At the AM05 level, CrNiAs (P-62m) shows a largest atomic spin magnetic moment of 2.863 μ_B. Experimentally, it has an ordered moment of 1.25 μB (powder, for Cr, neutron diffraction).
According to r2SCAN, trigonal Tl3BiV2O8 (P-3m1) has a largest atomic spin magnetic moment of 0.000 μ_B.
According to r2SCAN, rhombohedral SrFe2ZrO6 (R32) has a largest atomic spin magnetic moment of 3.955 μ_B.
According to r2SCAN, NaV4O8 (C2/m) has a largest atomic spin magnetic moment of 1.650 μ_B.